Calculated properties

Li1 Mg1 Ni1 Pb1 (space group F-43m)
functional: PBEsol
volume: 16.1 Å³ per atom

Br6 Pd1 Sr1 (space group R-3)
functional: HSE06
bulk modulus B<sub>0</sub>: 20 GPa

C<sub>4</sub>H<sub>6</sub>N<sub>2</sub>S<sub>2</sub>Sn (space group Pmmn)
functional: rVV10
volume: 13.7 Å³ per atom
experiment: volume = 13.92 Å³/atom (174 K, diffraction)

ordered BeS<sub>0.5</sub>Se<sub>0.5</sub> (space group I-42d)
functional: PBEsol
E<sub>form</sub>: -0.95 eV atom⁻¹

Au1 Rh7 (space group Fm-3m)
functional: HSE06
lowest ω<sub>opt</sub>(Γ) (< 0 if imaginary): 103.1 cm-1

Ir2 Pb5 (space group C2/c)
functional: OFR2
density of electronic states g(E) within roughly 0.4 eV on either side of the Fermi level: 0.536 states/eV per atom

Rh1 Ta1 (space group Pm-3m)
functional: PET-OMat-S (machine-learned potential)
remark: doubtful: the cell is unstable against strain in DFT
elastic stiffness constant C<sub>11</sub>: 94.66 GPa
elastic stiffness constant C<sub>12</sub>: 283.6 GPa
elastic stiffness constant C<sub>44</sub>: 15.87 GPa

Br4 Cd1 Na2 (space group Cmmm)
functional: mTASK
photon energy at which the absorption coefficient reaches 10 μm⁻¹: 5.861 eV
reflectance at 589 nm: 5.422 %
refractive index n (λ = 589 nm): 1.607
k at 589 nm: 0.000
refractive index n (λ = 193 nm): 1.986
k at 193 nm: 0.329

Au3 La4 Pb1 (space group Pmm2)
functional: HSE06
Debye characteristic temperature from elastic data: 132.8 K

Cu6 S3 Se2 Te1 (space group R3m)
functional: r2SCAN
density ρ: 5.470 g/cm3
mean distance to the closest neighbouring atom: 2.279 Å
unit-cell edge length a: 3.743 Å
cell length c: 57.27 Å
average nearest-neighbor distance at the 4-coordinate Cu site: 2.333 Å

Al1 Ca1 Ir1 O6 (space group P-31c)
functional: SevenNet-0 (machine-learned potential)
E<sub>form</sub>: -1.81 eV atom⁻¹

Au2 Pd1 (space group C2/m)
functional: EAM (force field)
volume: 16.2 Å³ per atom

Co1 Sc1 Zn1 Zr1 (space group P4mm)
functional: PBEsol
density of electronic states g(E) within roughly 0.2 eV on either side of the Fermi level: 0.884 states/eV per atom
mean magnitude of the group velocity on the Fermi surface: 2.627 10⁵ m/s
spin polarisation near the Fermi level: -7.03 %
highest spin magnetic moment among all atomic sites: 0.478 μB

Cu1 Ga4 Ir3 La2 (space group P-4m2)
functional: optPBE-vdW
volume: 19.4 Å³ per atom

alpha-yttrium disilicate
functional: PBEsol
lowest ω<sub>opt</sub>(Γ) (< 0 if imaginary): 51.22 cm-1
mean electronic dielectric constant ε<sub>∞</sub>: 3.557
directionally averaged long-wavelength refractive index: 1.886
experiment: Y2Si2O7 (phase not stated): refractive index = 1.738 (at 589 nm, middle principal value)

wurtzite CdSe (space group P63mc)
functional: EV93
reciprocal of the direction-averaged inverse hole effective mass: 0.342 m_0
experiment: hole mass = 0.6 m_e

Nb1 O5 V1 (space group P4/nmm), +2% uniaxial strain along [001]
functional: HSE06
calculated band gap E<sub>g</sub>: 3.07 eV

Pt1 S3 Se1 Zr1 (space group Pm)
functional: r2SCAN+rVV10
unit-cell edge length a: 5.915 Å
b: 3.645 Å
cell length c: 6.009 Å
density ρ: 5.927 g/cm3
mean distance to the closest neighbouring atom: 2.446 Å
cell angle beta (conventional cell): 93.73 degrees

Ba3 Ni1 O4 (space group R-3c), -1% uniaxial strain along [0001]
functional: HSE06
net magnetization: 0.25 Bohr magnetons per atom

La3 Nb1 O7 (space group Cmcm)
functional: r2SCAN
unit-cell edge length a: 11.20 Å
b: 7.561 Å
cell length c: 7.784 Å
density ρ: 6.267 g/cm3
mean distance to the closest neighbouring atom: 2.160 Å
experiment: a = 11.167, b = 7.629, c = 7.753 Å (diffraction, on the paper's own axes)

CdZn5S4Te2 (space group R3)
functional: vdW-DF-cx
volume: 23.0 Å³ per atom

zirconium disulfide (space group P6<sub>3</sub>mc), -1% biaxial strain in the (0001) plane
functional: r2SCAN+D3(BJ)
calculated lowest direct bandgap: 1.911 eV

Hf1 O8 Ta1 Ti2 (space group C2/m)
functional: PBEsol
density of electronic states g(E) within roughly 0.4 eV on either side of the Fermi level: 0.453 states/eV per atom
spin polarisation near the Fermi level: 42.23 %
highest spin magnetic moment among all atomic sites: 0.356 μB

silica (space group Cc), +1.5% shear strain between [010] and [001]
functional: HSE06
mean distance to the closest neighbouring atom: 1.605 Å
minimum first-shell distance around Si: 1.602 Å
maximum distance from Si to its first-shell neighbors: 1.611 Å